DFT results

At the PBE+D4 level, a sheet of In4TeSSe2 in Cm (2 layers) (remark: doubtful) shows an electron affinity (EA) of 4.99 eV.
At the DFT-PBEsol level, a (001) film of Fe2CoO3 (about 13 Å thick, with Mn for the outermost Fe) shows a magnetization M of 1.92 μ_B/atom.
According to PET-OMat-S+D3(BJ) (machine-learned potential), a nanosheet of PtS2 in #164 (2 layers) has a minimum optical phonon frequency ω_min at the Γ point (imaginary modes negative) of 32.16 cm⁻¹.
According to vdW-DF-cx, a (11-20)-oriented surface of niccolite (NiAs) (7.3 Å film) has an electron work function of 5.06 eV.
According to rev-vdW-DF2, the BaMgSi(1 0 0) surface in #129 (9.2 Å film) has a DOS near EF (about ±0.2 eV) of 0.260 states/eV per atom.
At the DFT-r2SCAN level, Zn(P) in a sheet of P (1 in 32) shows a theoretical largest eigenvalue gap in the neighborhood of the Fermi level of 1.545 eV and a theoretical gap between the highest occupied and lowest unoccupied levels of 0.000 eV.
According to DFT-PBEsol, a neutral In vacancy (site 2 of 3) in InGaN2 in P3m1 (36-atom cell, from the pure elements) has a formation enthalpy of 6.18 eV.
At the DFT-PBE level, a neutral Ge vacancy in beta-Ge3N4 in P63/m (28-atom cell) shows an average displacement of first-nearest-neighbor atoms away from the defect site of 0.024 Å and a maximum host-atom displacement of 0.359 Å.
At the DFT-PBE level, the PtNi2Al3(0 1 0) surface in #65 (12.3 Å film) shows an electron work function of 4.89 eV.
At the DFT-r2SCAN level, Sc4Ir7Si6 in #229 shows a DOS near EF (about ±0.4 eV) of 0.393 states/eV per atom.
According to DFT-PBEsol, a neutral Ba interstitial in Ba2TiNbO6 in P4/mmm (30-atom cell) has a maximum host-atom displacement of 0.536 Å.
At the DFT-PBE level, In2AlGaO6 in #8 shows an atomic volume of 12.2 A^3/atom.
According to DFT-PBEsol, the CdGePAs(11-20) surface in #160 (8.2 Å film) has a γ_surf of 0.47 J/m².
At the revPBE+D3(BJ) level, a nanosheet of Ge4H (with Br for the outermost H) shows an electron work function of 5.38 eV.
At the DFT-PBEsol level, the BaPbSO6(1 1 0) surface in #216 (5.9 Å film) (remark: doubtful: the cells may differ in a second way, such as a distortion that only some of them made, so their differences needn't come from the stated change) shows a γ_surf of 0.26 J/m².
According to DFT-r2SCAN, neutral O(i) in anatase HfO2 (30-atom cell) has a theoretical largest eigenvalue gap in the neighborhood of the Fermi level of 4.824 eV and a theoretical gap between the highest occupied and lowest unoccupied levels of 4.824 eV. When undoped HfO2 (monoclinic, P21/c) is measured, the band gap is 6.0 eV (approximate).
At the rev-vdW-DF2 level, neutral V(Te) (next to 3 Ta) in TaWTe4 in #187 (24-atom cell, from the pure elements) shows a formation enthalpy of 2.37 eV.
According to DFT-r2SCAN, Si2SnGe in P31m has an atomic volume of 24.1 A^3/atom.
At the DFT-r2SCAN level, K2S in Fm-3m shows a G_VRH of 9.75 GPa, a VRH Young's modulus of 25.19 GPa, a C11 of 34.95 GPa, a C12 of 12.74 GPa, a C44 of 8.94 GPa and a νH of 0.292.
At the Stillinger-Weber (force field) level, Zn2Cd2SSeTe2 in #6 shows a G_VRH of 27.87 GPa, a VRH Young's modulus of 72.55 GPa, a highest Γ-point phonon frequency of the simulation cell of 398.3 cm⁻¹, a ΔH_mix relative to Cd4SSeTe2 (R3m) and Zn4SSeTe2 (R3m) of 12.39 meV atom⁻¹, a νH of 0.302 and a longitudinal wave velocity of the polycrystalline aggregate of 4.224 km/s.
At the DFT-PBEsol level, Zn(Ni) (12-fold site) in Ni6TlAlN2 in #123 (8.33% Zn) shows a unit-cell parameter a of 3.810 Å, a cell length c of 7.688 Å, an avg. dopant–NN distance (2 neighbors) of 1.992 Å and a relative variation of the volume per atom of 2.567 %.
According to optB88-vdW, Hf(Ti) in TiMo in #221 (1 in 16) (remark: doubtful: it includes the strain energy of another functional's geometry) has a substitutional energy of 0.28 eV.
At the DFT-PBE level, a sheet of MgMnZn2Cl8 shows an ionization potential (IP) of 6.40 eV.
At the DFT-PBE level, CsRbSBr3I3 in #160 shows a hole effective mass (harmonic mean over directions) of 0.865 m₀.
According to DFT-r2SCAN, ScBi2AlO6 in R3 has a me* of 0.54 m₀.
According to DFT-r2SCAN, a vanadium-for-Zr substitution in Zr2CrB2 in #127 (1 in 12) (remark: not the ground state; doubtful) has a DOS near EF (about ±0.4 eV) of 0.535 states/eV per atom, a spin polarisation in the vicinity of the Fermi level of -53.45 %, a total spin moment per cell of 9.315 μB and a maximum site-projected spin moment of 1.906 μB.
According to PBE+D3(BJ), a nanosheet of 4H-SnSe2 (3 layers) has a cleavage energy of 0.37 J/m².
According to PET-MAD-S 1.6 (machine-learned potential), Nb6CN2 in #149 has a speed of sound (shear waves, polycrystal) of 3.188 km/s and a Debye temperature (elastic) of 444.8 K.
According to DFT-PBEsol, the FeCoPt(1 0 0) surface in #44 (6.6 Å film) has an electron work function of 4.62 eV.
According to HSE06@PBE, WSSe in #8 has a theoretical band-gap energy of 1.34 eV. Experiment gives WSSe (P3m1) an optical gap of 1.9 eV (film, 1 layer, 0 K, photoluminescence).
At the DFT-PBE level, the D0a TaNi3(1 0 0) surface (4.3 Å film) shows a γ_surf of 2.20 J/m².
According to PET-OMAD-S (machine-learned potential), cubic ZnIn2S4 in Fd-3m has an enthalpy of formation of -0.66 eV/atom.